Computed values

[PBEsol] ordered Hf0.5Zr0.5O2 (Pc), at p = 16 GPa (remark: doubtful): hole effective mass (harmonic mean over directions) = 1.310 m_e
[PBEsol] As3B2Ga4N3 (Cm): cell volume per atom = 14.5 Å³/atom
[PET-OMAD-S (machine-learned potential)] InTe, sheet, -1% biaxial strain in its plane (remark: without LO-TO splitting): highest optical phonon frequency at Γ = 203 cm^-1
[PBE] CNa4O6Zr (C2), (010) plane strained biaxially by +1.5% (remark: doubtful): hole effective mass (harmonic mean over directions) = 5.715 m_e
[Stillinger-Weber (force field)] ordered Hg0.25Zn0.75Te (Amm2), -1% uniaxial strain parallel to [010]: cell volume per atom = 29.5 Å³/atom
[PET-OMat-S (machine-learned potential)] Mo (molybdenum) (Fm-3m): cell volume per atom = 16.0 Å³/atom; vs experimental value: Mo (Im-3m): volume 15.58 Å³/atom (diffraction)
[PBE] ordered Ba0.5Ca0.5Sb2 (Pm) (remark: doubtful): electronic density of states near the Fermi level (within about 0.2 eV) = 0.234 states/eV per atom
[PBEsol] YTaC2 (R-3m): minimum optical phonon frequency ω_min at the Γ point (imaginary modes negative) = 144.0 cm^-1